Calculations on La4LuO12Sc3 (No. 2) with HSE06 yield a highest Γ-point phonon frequency of the simulation cell of 666.5 cm-1 and a LaLuO3–LaScO3 mixing energy (Pnma endmembers as reference) of 7.159 meV atom⁻¹.
Calculations on AgGa2Hf (No. 123) with HSE06 yield an average volume per atom of 17 A^3/atom.
Calculations on LiCo2GaO4 (I-42m) with r2SCAN (remark: not the ground state) yield an electron effective mass of 0.31 m_0.
With rVV10, we obtain for ZrW2SSe5 (P3m1) (remark: without LO-TO splitting) a highest Γ-point phonon frequency of 344 cm-1.
Calculations on Br3CsPb (No. 140) (+0.8% (110) biaxial strain) with PBEsol (remark: without LO-TO splitting) yield a highest Γ-point phonon frequency of 153 cm-1.
With HSE12, we obtain for L12 NbRh3 ((110) in-plane biaxial strain of +3%, no out-of-plane cell relaxation) a density of states N(E) averaged over approximately EF ± 0.2 eV of 0.331 states/eV per atom, a ⟨vF⟩ of 7.139 10⁵ m/s, an elastic strain energy of 51.84 meV atom⁻¹ and an average in-plane stress (tensile positive) of 18.12 GPa.
With r²SCAN+SOC, we obtain for N4NbTa2V (No. 25) a density of states N(E) averaged over approximately EF ± 0.2 eV of 0.054 states/eV per atom.
Calculations on Ga2TeSe (P-6m2) (-2.4% uniaxial strain along [11-20]) with vdW-DF2 yield an average volume per atom of 31 A^3/atom.
Calculations on MgO4Sc2 (No. 64) with HSE06 yield a heat of formation of -3.2 eV/atom.
With MACE-MPA-0 (machine-learned potential), we obtain for Cu2O3Sr (No. 59) (under uniaxial strain of -1% in the [001] direction) an elastic strain energy of 0.403 meV atom⁻¹ and a uniaxial stress σ (positive in tension) of -0.949 GPa.
With PBEsol, we obtain for GeSi7 (No. 156) an average volume per atom of 20 A^3/atom.
With rev-vdW-DF2, we obtain for InAlN2 (Cm) a calculated Eg of 1.2 eV. In the lab, Al0.5In0.5N (alloy, wurtzite, P63mc) shows an optical gap of 2.56 eV (film, sputtered on sapphire, degenerate n-type 10^20-10^21 cm-3, Burstein-Moss shifted).
Calculations on AlCuSe4Zn2 (No. 121) with optB88-vdW yield a calculated Eg of 1.1 eV.
With MACE-MPA-0 (machine-learned potential), we obtain for Al2In4P3Sb3 (No. 156) (under uniaxial strain of +0.8% in the [11-20] direction) an elastic strain energy of 0.357 meV atom⁻¹ and a uniaxial stress σ (positive in tension) of 0.492 GPa.
Calculations on GaRuSr2 (No. 160) (-0.75% (0001) biaxial strain) with r2SCAN yield a density of states N(E) averaged over approximately EF ± 0.2 eV of 0.758 states/eV per atom, a ⟨vF⟩ of 4.020 10⁵ m/s, an elastic strain energy of 1.139 meV atom⁻¹ and an average in-plane stress (tensile positive) of -0.874 GPa.
Calculations on In3Ga3P4As2 (P3m1) with PBEsol yield an average volume per atom of 24 A^3/atom.
With r2SCAN, we obtain for NiO6SrTe (No. 149) an average volume per atom of 13 A^3/atom.
With PBEsol, we obtain for GaInRb2S4 (No. 10) a static k value of 16.
Calculations on MgSnSr (No. 62) with LDA yield an average volume per atom of 28 A^3/atom. Experimentally, MgSnSr (Pnma) has a volume of 29.35 Å³/atom (diffraction).
With PET-OMAD-S (machine-learned potential), we obtain for MgCdSe2 (P4/mmm) an average volume per atom of 21 A^3/atom.
Calculations on BCo (No. 141) with r2SCAN yield an average volume per atom of 8 A^3/atom. As measured, BCo (Pnma) has a volume of 7.86 Å³/atom (diffraction).
Calculations on Ge3La4Sn (No. 8) with LAK (remark: doubtful: it includes the strain energy of another functional's geometry) yield a LaSn–LaGe mixing energy (Cmcm endmembers as reference) of 23.13 meV atom⁻¹.
With PBEsol+D3(BJ), we obtain for CaS3 (No. 41) (in the unit cell of SrS3) a calculated Eg (direct) of 0.718 eV.
Calculations on N2TiWZr2 (No. 38) with r2SCAN yield a crystal density of 8.706 g/cm³, a mean nearest-neighbour distance of 2.120 Å, a unit-cell parameter a of 3.140 Å, a unit-cell edge length b of 7.761 Å, a cell length c of 6.922 Å and a mean distance between the tungsten site and the 3 closest atoms of 2.116 Å.
Calculations on Cs2Ag2HfSe2S2 (C2) with LDA (remark: doubtful: it includes the strain energy of another functional's geometry) yield a heat of formation of -1.0 eV/atom.
Calculations on F6MgSi (No. 225) with PBEsol yield an average volume per atom of 12 A^3/atom.
Calculations on Al2Ga2N3P (No. 156) (+1.6% (0001) biaxial strain) with vdW-DF2 yield an average volume per atom of 14 A^3/atom.
Calculations on BeC4HgN4S4 (No. 82) with PBEsol yield a stiffness matrix element C13 of 3.55 GPa, a stiffness matrix element C33 of 6.47 GPa, a stiffness matrix element C44 of 3.79 GPa, a VRH Poisson's ratio of 0.248, a longitudinal wave speed cL in a polycrystal of 2.151 km s⁻¹ and a shear sound speed (polycrystalline) of 1.246 km s⁻¹.
Calculations on SrZnCdF6 (P312) (+2% biaxial strain in the (0001) plane, other dimensions held) with HSE06 yield a calculated Eg (direct) of 6.613 eV, an elastic strain energy of 6.196 meV atom⁻¹ and an average in-plane stress (tensile positive) of 3.054 GPa.
Calculations on smithsonite (ZnCO3) (R-3c) (at 4.5 GPa) with DD-RSH-CAM yield a calculated Eg (direct) of 9.399 eV.
With PET-OMat-S (machine-learned potential), we obtain for CuIrMoV (No. 47) a heat of formation of -0.1 eV/atom.
Calculations on Ag4CsKRb2S4 (No. 12) with r2SCAN yield a lowest optical phonon frequency at Γ (imaginary shown as negative) of 46.32 cm-1.